At the PET-OMAD-S (machine-learned potential) level, GeSi7 (Pmm2) shows an atomic volume of 20.3 Å^3/atom. According to MACE-MPA-0 (machine-learned potential), Sn2CdMgO6 (R3, no. 146) (+2% biaxial strain in the (0001) plane) has an atomic volume of 12.8 Å^3/atom. At the rev-vdW-DF2 level, chalcopyrite magnesium silicon phosphide shows an atomic volume of 21.0 Å^3/atom. Experiment gives it a volume of 20.65 Å³/atom (diffraction). According to PET-OMAD-S (machine-learned potential), Ag5PS4Cl2 (Amm2, no. 38) (+2% uniaxial strain along [001]) has an atomic volume of 20.6 Å^3/atom. Measurements on unstrained Ag5PS4Cl2 (Amm2) find a volume of 21.53 Å³/atom (diffraction).